First-principles data

Crystal, Space group, Case, Method, Result, experiment
TiGeSi2N4O2, "P1, #1", uniaxial strain ∥ [010]: +1%, PBEsol, length of lattice vector a 5.061 angstrom; lattice parameter b 5.545 angstrom; unit-cell edge length c 5.495 angstrom; density 3.216 g/cm³; mean NN distance 1.713 angstrom; shortest Ti–neighbor distance in the first coordination shell 1.815 angstrom, -
intermetallic LaFe2, "Fd-3m, #227", ISPIN = 1, PBEsol, length of lattice vector a 7.183 angstrom; density 8.982 g/cm³; mean NN distance 2.686 angstrom, -
platinum tin tungsten selenide (PtSnWSe6), "P3m1, #156", P = 1 GPa, rev-vdW-DF2, length of lattice vector a 3.665 angstrom; unit-cell edge length c 17.22 angstrom; density 8.055 g/cm³; mean NN distance 2.601 angstrom; shortest Sn–neighbor distance in the first coordination shell 2.690 angstrom; first-shell Sn bond distance (max.) 2.693 angstrom, -
nickel indium antimonide (Ni2InSb), "P2_1, #4", -, PBE, length of lattice vector a 4.962 angstrom; lattice parameter b 5.198 angstrom; unit-cell edge length c 5.254 angstrom; density 8.724 g/cm³; mean NN distance 2.606 angstrom; conventional-cell β 96.09 °, -
ordered In0.5Al0.5Sb, "Amm2, #38", -, r2SCAN, length of lattice vector a 5.511 angstrom; lattice parameter b 5.707 angstrom; unit-cell edge length c 6.903 angstrom; density 5.894 g/cm³; mean NN distance 2.859 angstrom; shortest In–neighbor distance in the first coordination shell 2.875 angstrom, -
SnSiO4, P21, +1.2% uniaxial strain along [100], r2SCAN, length of lattice vector a 5.386 angstrom; lattice parameter b 4.243 angstrom; unit-cell edge length c 7.712 angstrom; density 3.973 g/cm³; mean NN distance 1.736 angstrom; shortest Si–neighbor distance in the first coordination shell 1.613 angstrom, -
ordered Mg0.25Cd0.5Zn0.25O, "P3m1, #156", -, PBEsol, length of lattice vector a 3.392 angstrom; unit-cell edge length c 11.20 angstrom; density 5.631 g/cm³; mean NN distance 2.040 angstrom; shortest Mg–neighbor distance in the first coordination shell 1.966 angstrom; first-shell Mg bond distance (max.) 2.032 angstrom, -
GeGa2Te4, "R-3m, #166", +2.4% (0001) biaxial strain, rev-vdW-DF2, length of lattice vector a 4.190 angstrom; unit-cell edge length c 37.70 angstrom; density 6.279 g/cm³; mean NN distance 2.847 angstrom; shortest Ge–neighbor distance in the first coordination shell 2.937 angstrom; first-shell Ge bond distance (max.) 2.937 angstrom, -
intermetallic Au10SnBi, "C2, #5", uniaxial strain ∥ [100]: -1.6%, PBE, length of lattice vector a 10.02 angstrom; lattice parameter b 5.248 angstrom; unit-cell edge length c 9.305 angstrom; density 16.39 g/cm³; mean NN distance 2.898 angstrom; shortest Sn–neighbor distance in the first coordination shell 2.926 angstrom, -
RbGaCuN2, P-4m2, -, LDA, length of lattice vector a 3.656 angstrom; unit-cell edge length c 6.166 angstrom; density 4.973 g/cm³; mean NN distance 2.180 angstrom, -
ordered Mg0.75Cd0.125Zn0.125O, "P2/m, #10", +1.5% (010) biaxial strain, r2SCAN, length of lattice vector a 5.318 angstrom; lattice parameter b 2.995 angstrom; unit-cell edge length c 10.24 angstrom; density 4.666 g/cm³; mean NN distance 2.118 angstrom; shortest Cd–neighbor distance in the first coordination shell 2.293 angstrom, -
calcium magnesium antimonide (CaMg2Sb2), "P-3m1, #164", +1.5% (0001) biaxial strain, PBEsol, length of lattice vector a 4.712 angstrom; unit-cell edge length c 7.388 angstrom; density 3.883 g/cm³; mean NN distance 2.948 angstrom; shortest Mg–neighbor distance in the first coordination shell 2.872 angstrom; first-shell Mg bond distance (max.) 2.906 angstrom, "unstrained CaMg2Sb2 (Al2CaSi2 type, P-3m1): density 3.95 g/cm³ (direct density measurement); unstrained CaMg2Sb2 (P-3m1): a = 4.649, c = 7.561 Å (polycrystal, powder X-ray diffraction)"
hafnium tantalum niobium carbide (Hf3Ta2NbC6), "C2/m, #12", -1% (001) biaxial strain, PBE, length of lattice vector a 16.56 angstrom; lattice parameter b 3.184 angstrom; unit-cell edge length c 5.619 angstrom; density 12.61 g/cm³; mean NN distance 2.249 angstrom; shortest Hf–neighbor distance in the first coordination shell 2.286 angstrom, -
GeSi2, "Cm, #8", uniaxial strain ∥ [010]: +0.8%, PBE, length of lattice vector a 10.91 angstrom; lattice parameter b 3.960 angstrom; unit-cell edge length c 12.98 angstrom; density 3.050 g/cm³; mean NN distance 2.381 angstrom; shortest Ge–neighbor distance in the first coordination shell 2.417 angstrom, -
Cs2PbCdBr6, Pmm2, +1.2% uniaxial strain along [010], LDA, length of lattice vector a 5.597 angstrom; lattice parameter b 11.14 angstrom; unit-cell edge length c 5.626 angstrom; density 5.040 g/cm³; mean NN distance 2.951 angstrom; shortest Pb–neighbor distance in the first coordination shell 2.799 angstrom, -
ordered PtSi0.25Ge0.75, "Pm, #6", +0.5% (100) biaxial strain, PBEsol, length of lattice vector a 5.679 angstrom; lattice parameter b 3.699 angstrom; unit-cell edge length c 6.066 angstrom; density 13.37 g/cm³; mean NN distance 2.464 angstrom; shortest Ge–neighbor distance in the first coordination shell 2.482 angstrom, -